Simulation summary

According to r2SCAN+rVV10, trigonal CaMn2As2 (space group P-3m1) has a m_e* of 1.02 m_e.
At the r2SCAN meta-GGA level, tetragonal LaRh2Sb2 (space group P4/nmm) shows a mean atomic volume of 21.8 Å³/atom.
At the r2SCAN meta-GGA level, orthorhombic Nd3Si2C2 (space group Cmmm) (remark: 4f moments left out) shows a magnetic moment of 0.00 μB per atom.
According to r2SCAN meta-GGA, orthorhombic GdNiH3 (space group Cmcm) has an E_form of -0.54 eV per atom.
At the r2SCAN meta-GGA level, ReO3-type ScF3 (remark: without LO-TO splitting) shows a top zone-centre optical mode of 467 cm^-1. Experiment gives ScF3 (Pm-3m) a highest zone-centre phonon of 520 cm⁻¹ (powder, infrared absorption band).
At the r2SCAN+rVV10 level, hexagonal Cs3K2AuSb2 (space group P63/mmc) shows a crystal density of 4.32 g/cm3 and a cohesive energy per atom of 2.30 eV per atom.
At the HSE06 hybrid DFT level, orthorhombic SrCaZnBiAs (space group Cmc21) shows a calculated minimum vertical gap between the valence and conduction bands of 0.54 eV, a crystal density of 5.53 g/cm3 and a decomposition energy (negative if stable) of 16 meV atom⁻¹.
At the r2SCAN meta-GGA level, orthorhombic AgVO3 (space group Pmc21) shows a crystal density of 5.36 g/cm3 and a cohesive energy per atom of 5.04 eV per atom. As measured, AgVO3 (orthorhombic) has a density of 5200 kg/m³.
At the r2SCAN meta-GGA level, tetragonal Ba2CaHg2 (space group I4/mmm) shows an E_form of -0.47 eV per atom.
At the r2SCAN+rVV10 level, trigonal LiSi7S (space group P-3m1) shows a magnetic moment of 0.00 μB per atom.
At the r2SCAN meta-GGA level, trigonal Ti7C (space group P-3m1) shows a magnetic moment of 0.00 μB per atom.
According to r2SCAN+rVV10, LiV2O5F (space group Cm) has a crystal density of 3.56 g/cm3, a decomposition energy (negative if stable) of 27 meV atom⁻¹ and a cohesive energy per atom of 5.59 eV per atom.
At the r2SCAN meta-GGA level, triclinic CaEr4Sn4Te11 (space group P-1) (remark: 4f levels left out) shows a calculated minimum vertical gap between the valence and conduction bands of 1.41 eV.
According to r2SCAN meta-GGA, orthorhombic NaTlO (space group Pnma) has a mean atomic volume of 18.8 Å³/atom.
At the r2SCAN meta-GGA level, CsRu2B2 (space group I4/mmm) shows an E_form of -0.04 eV per atom.
According to r2SCAN+rVV10, for the best-conducting or the mean polarisation, monoclinic PdPtTe4 (space group P2/m) (remark: above a zero of ε1 at 5.18 eV that is too damped to count) has an energy of the lowest-lying plasmon mode for the most conducting or the mean polarization of 19.14 eV.
At the HSE06+D3 level, rhombohedral CdCl2 (space group R-3m) shows a magnetic moment of 0.00 μB per atom.
At the r2SCAN meta-GGA level, ThMnRh2 (space group Fm-3m) shows an E_form of -0.60 eV per atom.
At the DFT (PBEsol) level, trigonal RaAcIrPt (space group P3m1) shows a crystal density of 12.32 g/cm3 and a N(E_F) of 0.30 per eV per atom.
According to r2SCAN+rVV10, TlVOF4 (space group P21/c) has a dn_avg/dP of 39.70 10⁻³ per GPa, a maximum stress-optic constant C of 37.82 per TPa, a maximum M_2 (longitudinal acoustic mode) of 97.5 10⁻¹⁵ s³/kg and a maximum Brillouin figure of merit n⁷p²/(ρv) of 886 10⁻⁹ m² s/kg.
According to DFT (PBE), TiFeP (space group Pnma) has an E_form of -1.08 eV per atom.
At the PBEsol, harmonic level, CuSiP2 (space group I-42d) shows a minimum PBEsol ω_opt at Γ (< 0 if imaginary) of 97 cm^-1, an ω_max(Γ) (PBEsol, no NAC) of 459 cm^-1, a PBEsol-calculated frequency of the lowest-lying cell-doubling phonon (negative for an unstable mode) of 44 cm^-1, a highest phonon frequency calculated with PBEsol of 459 cm^-1, a ⟨ω_ph⟩ from PBEsol of 268 cm^-1 and an ω_upper/ω_lower for the first phonon band gap (PBEsol, 1 if none) of 1.12.
According to r2SCAN meta-GGA, orthorhombic YScB4 (space group Pmmm) has a mean atomic volume of 11.1 Å³/atom.
According to r2SCAN+U, orthorhombic FeO (space group Immm) (remark: the magnetic order is undecided) has a maximum atomic magnetic moment μ_max of 3.45 μB and a μ_0M of 0.00 T. In experiments on FeO (Fm-3m), the ordered moment is 4.03 μB (for Fe, for the composition Fe₀.₉₉O, at 8 K, by neutron diffraction, on a powder).